Calculated properties

We ran GGA-PBEsol on the (11-20) surface of CoAgCu2 (P-6m2) (7.8 Å film) and found that its mean distance to the nearest neighbour is 2.433 Å, its distance between the film's outermost nuclei is 7.153 Å and its shortest distance between two atoms is 2.223 Å.

When the (100) surface of CsCNO (Pnma) (3.9 Å film) is calculated with MACE-MPA-0 (machine-learned potential), the surface energy is 0.20 J/m2.

We ran r²SCAN on the alpha-Sr2CrO4 (001) surface (I4/mmm) (12.7-Å-thick slab) and found that its magnetic moment is 0.29 μB/atom.

We ran WC on the (010) surface of Ta2O5 (Cmmm) (13.1 Å film) and found that its ionization potential is 5.67 eV.

When the (100) surface of β-Ga2O3 (C2/m) (11.9 Å film) is calculated with GGA-PBEsol, the electron affinity is 4.88 eV. In the lab, it shows an electron affinity of 4 eV (single crystal, (100) face, photoemission spectroscopy).

When the LaAu (110) surface (Pm-3m) (10.5-Å-thick slab) is calculated with GGA-PBEsol, the work function is 2.92 eV.

We ran revTPSS on a lead substitutional on gallium in In3GaAlN5 (R3m) (1 in every 4 substituted) (remark: doubtful: the moment doesn't fit the electron count, so bands are partly filled on this k-mesh) and found that its theoretical gap between filled and empty levels is 0.000 eV.

We ran PET-OMAD-S (machine-learned potential) on the Pd2HgCoO4 (100) surface (C2/m) (11.8-Å-thick slab) and found that its surface energy is 1.58 J/m2.

We ran GGA-PBEsol on the CoNiAl (11-20) surface (P3m1) (5.2-Å-thick slab) and found that its magnetic moment is 0.48 μB/atom.

We ran GGA-PBEsol on an iron substitutional on rhenium in ThReB4 (Cmmm) (1 in every 4 substituted) and found that its density of states within about 0.4 eV of the Fermi level is 0.344 states/eV per atom, its net spin moment of the cell is 0.001 μB and its largest spin moment on one atom is 0.001 μB.

We ran PW91 on Se substituting for Cl in CsRbCl2 (P4/mmm) (1 in 16) and found that its net spin moment of the cell is 1 μB and its largest spin moment on one atom is 0.782 μB.

We ran HSE06@PBE on the ottemannite tin sesquisulfide (010) surface (3.8-Å-thick slab) and found that its ionization potential is 6.41 eV. In the lab, Sn2S3 (Pnma) shows an ionisation energy of 4.66 eV (single crystal, XPS valence band edge and secondary electron cutoff).

When EuVSe4 (I41/amd) is calculated with GGA-PBEsol, the formation energy is -0.88 eV/atom.

When Co5Ge2Si3 (C2/m) is calculated with GGA-PBEsol, the shortest distance between two atoms is 2.334 Å.

When the (100) surface of Si2CGe (Pmn21) (6.7 Å film) is calculated with r²SCAN, the electron affinity is 4.44 eV.

We ran GGA-PBE on substitutional indium (site 1 of 2) in 4H-germanium (with 3.12% indium) and found that its theoretical gap between filled and empty levels is 0.000 eV.

When the TiNiGe2 (100) surface (Pmn21) (7.7-Å-thick slab) is calculated with LDA (remark: doubtful: it includes the strain energy of another functional's geometry), the surface energy is 1.53 J/m2.

We ran PET-OMat-S (machine-learned potential) on Al2InB3As6 (Cm) and found that its bulk modulus is 78 GPa.

When a vanadium substitutional on chromium in lanthanum chromium triantimonide (LaCrSb3) (Pbcm) (with 25% vanadium) is calculated with r²SCAN, the density of states within about 0.4 eV of the Fermi level is 0.440 states/eV per atom, the spin polarisation near the Fermi level is 15.42 %, the net spin moment of the cell is 9.766 μB and the largest spin moment on one atom is 3.146 μB.

When a tellurium substitutional on antimony (next to 2 Al, 1 Ga and 1 In) in AlInGa2Sb4 (Pm) (with 25% tellurium) is calculated with revPBE, the theoretical gap between filled and empty levels is 0.000 eV.

We ran GGA-PBE on In2GaAl3P6 (P31m) and found that its volume is 22.6 Å³/atom.

When the HgPb2Sn (010) surface (Cm) (6.8-Å-thick slab) is calculated with GGA-PBE, the work function is 3.74 eV.

When the HfMoN2 (11-20) surface (P-6m2) (5.4-Å-thick slab) is calculated with GGA-PBE, the work function is 3.41 eV.

When a two-dimensional (2D) nanosheet of Bi3SbTe6 (Cm) (2-layer) is calculated with HSE06@PBE, the ionization potential is 5.01 eV.

We ran GGA-PBEsol on the HfZrTi2N4 (100) surface (I4/mmm) (4.4-Å-thick slab) and found that its density of states within about 0.2 eV of the Fermi level is 0.498 states/eV per atom.

We ran MS2 on a two-dimensional (2D) nanosheet of SnPtS4 (C2/m) (2-layer) and found that its ionization potential is 6.29 eV.

When a (111) surface slab of cadmium fluoride (CdF2) (ca. 10 Å thick, outermost fluorine exchanged for bromine) is calculated with GGA-PBEsol, the ionization potential is 7.13 eV.

We ran PET-OMAD-S (machine-learned potential) on Pb2SSe (R-3m) and found that its volume is 27.1 Å³/atom.

When Al4SbAs3 (P-43m) is calculated with GFN1-xTB (tight binding), the volume is 22.6 Å³/atom.

When a sulfur substitutional on boron in dinickel boride (Ni2B) (I4/mcm) (with 25% sulfur) is calculated with GGA-PBEsol, the lattice constant a is 4.980 Å, the lattice constant c is 4.396 Å, the mean distance from the doped site to its 10 nearest neighbours is 2.207 Å and the change in volume per atom is 7.032 %.

When PbSe (I4/mmm) (under +1% of biaxial strain in the (001) plane) is calculated with HSE, the theoretical widest gap near the Fermi level is 0.829 eV and the theoretical gap between filled and empty levels is 0.829 eV. Experiment gives unstrained PbSe (phase not stated) a band gap of 0.26 eV (direct, at L point).

We ran revPBE+D3(BJ) on Rb2ClI (P4/mmm) (remark: doubtful) and found that its hole mass (harmonic mean over directions) is 0.982 m_e.